Formula & Space group & System & Theory & Remark & Result & experimental value \\
\hline
PbNi4Hf4Si3 & P-43m, #215 & neutral Pb-on-Ni antisite defect (PbNi), 24-atom supercell, elemental reference states & GGA-PBEsol & doubtful & E_form 5.97 eV & - \\
ZnAl3Ga4 & Cm, #8 & - & PET-MAD-S 1.6 (machine-learned potential) & - & polycrystalline transverse sound velocity 2.796 km/s; Debye temperature Θ_D from the average sound velocity 347.7 K & - \\
Al9NbTa2 & C2/m, #12 & - & MS2 & - & electronic density of states near the Fermi level (within about 0.4 eV) 0.154 states/eV per atom & - \\
NiNbSi & P42/mmc, #131 & (101) slab, thickness t = 13.2 Å & GGA-PBE & - & γ_surf 1.55 J/m² & - \\
NbMoAl10 & P312 & neutral Al vacancy (site 3 of 5), 36-atom cell, from the pure elements & PET-MAD-S 1.6 (machine-learned potential) & - & E_form 1.93 eV & - \\
HfSSe & - & sheet & GGA-PBE & - & IP 5.87 eV & - \\
Al2CoRh & P4/mmm, #123 & substitutional Ni on the Co site (NiCo), 25% Ni doping & GGA-PBE & - & electronic density of states near the Fermi level (within about 0.4 eV) 0.384 states/eV per atom; degree of spin polarisation around E_F 8.79 %; total spin magnetic moment of the cell 1.018 μB; max. atomic spin moment m_s 0.455 μB & - \\
Sn2Ni3Sb2 & C2/m, #12 & (001) slab, thickness t = 10.2 Å & GGA-PBEsol & - & γ_surf 0.86 J/m² & - \\
barium pernitride & C2/c, #15 & (010) slab, thickness t = 8.7 Å & MACE-MPA-0 (machine-learned potential) & - & γ_surf 0.43 J/m² & - \\
Ni2GeSi & Pmm2, #25 & neutral H at an interstitial site (H_i), simulation box of 32 atoms & r²SCAN & - & electronic density of states near the Fermi level (within about 0.4 eV) 0.413 states/eV per atom & - \\
B3 aluminium phosphide & - & neutral Al-on-P antisite defect (AlP), simulation box of 32 atoms & GGA-PBEsol & - & computed maximum bandgap in the neighbourhood of the Fermi energy 0.378 eV; computed gap between the highest occupied and lowest unoccupied levels 0.000 eV & undoped AlP (F-43m): band gap = 2.45 eV (300 K, indirect) \\
brookite titania & - & - & GGA-PBE & - & a-axis lattice constant 5.173 angstrom; b-axis lattice constant 9.262 angstrom; lattice parameter c 5.506 angstrom; mass density 4.021 g/cm^3; mean nearest-neighbour (NN) spacing 1.885 angstrom; smallest interatomic separation 1.862 angstrom & a = 5.138 Å (single crystal, 298 K, single-crystal X-ray diffraction, on the paper's own axes), density = 4.1 g/cm³ (brookite) \\
SnSi3 & C2/m & - & r²SCAN & - & Debye temperature Θ_D from the average sound velocity 443.3 K & - \\
Cr4NbTa & F-43m, #216 & substitutional Mn on the Ta site (MnTa), site fraction 1/4 & GGA-PBEsol & - & a-axis lattice constant 6.829 angstrom; average nearest-neighbor distance at the 16-coordinate dopant site 2.836 angstrom; change in average atomic volume -1.372 % & - \\
thallium(I) hexafluorosilicate & Fm-3m, #225 & substitutional Pb on the Tl site (PbTl), site fraction 1/8 & GGA-PBEsol & - & computed maximum bandgap in the neighbourhood of the Fermi energy 3.931 eV; computed gap between the highest occupied and lowest unoccupied levels 0.282 eV & - \\
ilmenite-type ZnSnO3 & R-3 & (0001) surface, 19.1 Å film & GGA-PBE & - & mean nearest-neighbour (NN) spacing 2.027 angstrom; film thickness measured between the outermost atomic centers 16.94 angstrom; smallest interatomic separation 1.911 angstrom & - \\